Calculated properties

We ran DFT (r2SCAN) on MgScGa [P31m] and found that its cell length a is 6.992 Å and its c lattice constant is 4.227 Å.

When Al substituting for Si (site 1 of 2) in Sn3Ge2Si [Pmm2] (1 in 4) is calculated with DFT (r2SCAN), the cell length a is 4.281 Å, the unit cell dimension b is 4.297 Å, the c lattice constant is 18.53 Å, the average of the 4 shortest interatomic distances from the doping site is 2.597 Å and the per-atom volume change ΔV/V_0 is 0.630 %.

When Si₂C [I-4m2] is calculated with DFT (r2SCAN), the cell length a is 3.300 Å and the c lattice constant is 14.37 Å.

When a selenium dopant on an arsenic site (Se_As) in InB₃P₂As₂ [Amm2] (substituted fraction x = 1/18) is calculated with DFT (r2SCAN), the cell length a is 3.510 Å, the unit cell dimension b is 7.188 Å, the c lattice constant is 10.29 Å, the average of the 3 shortest interatomic distances from the doping site is 2.249 Å and the per-atom volume change ΔV/V_0 is 0.253 %.

We ran DFT (r2SCAN) on InSb₂O₄Br [P4/mmm] and found that its cell length a is 3.737 Å and its c lattice constant is 9.077 Å.

When BaCu₂O₄ [I4₁/a] is calculated with DFT (r2SCAN), the cell length a is 6.271 Å and the c lattice constant is 9.491 Å.

We ran hybrid DFT (HSE06) on a sulfur dopant on an iodine site (S_I) (site 2 of 2) in ordered NaBr₀.₂I₀.₈ [I4/mmm] (substituted fraction x = 1/12) and found that its cell length a is 4.514 Å, its c lattice constant is 31.70 Å, its average of the 6 shortest interatomic distances from the doping site is 3.035 Å and its per-atom volume change ΔV/V_0 is -1.626 %.

When Y₂AgSn [P4/mmm] is calculated with DFT (r2SCAN), the cell length a is 5.047 Å and the c lattice constant is 3.978 Å.

When a germanium dopant on a silicon site (Ge_Si) in Mn₂Ni₃Si [P6₃/mmc] (substituted fraction x = 1/6) is calculated with DFT (PBEsol), the cell length a is 4.705 Å, the c lattice constant is 7.290 Å, the average of the 6 shortest interatomic distances from the doping site is 2.337 Å and the per-atom volume change ΔV/V_0 is 0.753 %.

When a zirconium dopant on a silver site (Zr_Ag) in chalcopyrite AgGaTe₂ (substituted fraction x = 1/8) is calculated with DFT (r2SCAN), the cell length a is 6.383 Å, the c lattice constant is 12.31 Å, the average of the 4 shortest interatomic distances from the doping site is 2.829 Å and the per-atom volume change ΔV/V_0 is 2.100 %.

We ran DFT (r2SCAN) on RbMgSbBr₆ [P312] and found that its cell length a is 7.110 Å and its c lattice constant is 7.641 Å.

We ran DFT (r2SCAN) on a gallium dopant on a mercury site (Ga_Hg) (site 3 of 4) in CdHg₂Te₃ [Pm] (substituted fraction x = 1/8) and found that its cell length a is 8.013 Å, its unit cell dimension b is 4.665 Å, its c lattice constant is 11.34 Å, its average of the 4 shortest interatomic distances from the doping site is 2.716 Å and its per-atom volume change ΔV/V_0 is -0.320 %.

We ran DFT (PBEsol) on a selenium dopant on a phosphorus site (Se_P) (site 1 of 3) in Ce₂Fe₁₂P₇ [P-6] (substituted fraction x = 1/14) and found that its cell length a is 8.949 Å, its c lattice constant is 3.593 Å, its average of the 3 shortest interatomic distances from the doping site is 2.159 Å and its per-atom volume change ΔV/V_0 is 1.185 %.

We ran DFT (r2SCAN) on ScHf2NiCu2Al3 [Amm2] and found that its cell length a is 3.983 Å, its unit cell dimension b is 11.16 Å and its c lattice constant is 6.463 Å.

When a phosphorus dopant on a germanium site (P_Ge) (site 1 of 5) in Sn₃Si₃CGe₅ [Cm] (substituted fraction x = 1/15) is calculated with DFT (r2SCAN), the cell length a is 13.16 Å, the unit cell dimension b is 4.006 Å, the c lattice constant is 11.27 Å, the average of the 4 shortest interatomic distances from the doping site is 2.498 Å and the per-atom volume change ΔV/V_0 is -0.450 %.

When a cadmium dopant on a palladium site (Cd_Pd) in PdAu₄Al [Amm2] (substituted fraction x = 1/6) is calculated with DFT (r2SCAN), the cell length a is 4.139 Å, the unit cell dimension b is 4.001 Å, the c lattice constant is 12.08 Å, the average of the 12 shortest interatomic distances from the doping site is 2.903 Å and the per-atom volume change ΔV/V_0 is 1.057 %.

We ran DFT (r2SCAN) on Fe substituting for V in D022 VAl3 [I4/mmm] (1 in 9) and found that its cell length a is 3.752 Å, its c lattice constant is 8.186 Å, its average of the 12 shortest interatomic distances from the doping site is 2.732 Å and its per-atom volume change ΔV/V_0 is -0.248 %.

We ran DFT (r2SCAN) on an iridium dopant on a platinum site (Ir_Pt) in pyrite PtN₂ (substituted fraction x = 1/8) and found that its cell length a is 4.833 Å, its average of the 6 shortest interatomic distances from the doping site is 2.069 Å and its per-atom volume change ΔV/V_0 is 0.282 %.

We ran r2SCAN+D3(BJ) on an arsenic dopant on a sulfur site (As_S) (site 3 of 5) in Hf₃S₅Te [P3m1] (substituted fraction x = 1/20) and found that its cell length a is 3.674 Å, its c lattice constant is 18.06 Å, its average of the 3 shortest interatomic distances from the doping site is 2.641 Å and its per-atom volume change ΔV/V_0 is -0.791 %.

We ran DFT (r2SCAN) on La2TiIr4Ge3 [P-4m2] and found that its cell length a is 4.191 Å and its c lattice constant is 10.71 Å.

We ran DFT (r2SCAN) on ThCuAsO [P4/nmm] and found that its cell length a is 3.964 Å, its c lattice constant is 8.464 Å, its mass per unit volume is 9.650 g cm⁻³, its average distance from each atom to its closest neighbor is 2.442 Å and its average bond length from Cu to its 4 closest atoms is 2.480 Å. As measured, it has a = 3.961 Å.

We ran DFT (r2SCAN) on a barium dopant on a potassium site (Ba_K) in KCu₄S₃ [P4/mmm] (substituted fraction x = 1/4) and found that its cell length a is 3.856 Å, its c lattice constant is 9.260 Å, its average of the 20 shortest interatomic distances from the doping site is 3.575 Å and its per-atom volume change ΔV/V_0 is -0.466 %.

We ran DFT (r2SCAN) on InAl₃BAs₅ [R3m] and found that its cell length a is 3.961 Å, its c lattice constant is 49.00 Å, its mass per unit volume is 4.349 g cm⁻³, its average distance from each atom to its closest neighbor is 2.368 Å and its min. internuclear distance is 2.076 Å.

We ran r2SCAN+D3(BJ) on Br substituting for S (site 2 of 3) in SnPt4S3Se7 [P3m1] (1 in 12) and found that its cell length a is 3.698 Å, its c lattice constant is 27.05 Å, its average of the 3 shortest interatomic distances from the doping site is 2.663 Å and its per-atom volume change ΔV/V_0 is 0.663 %.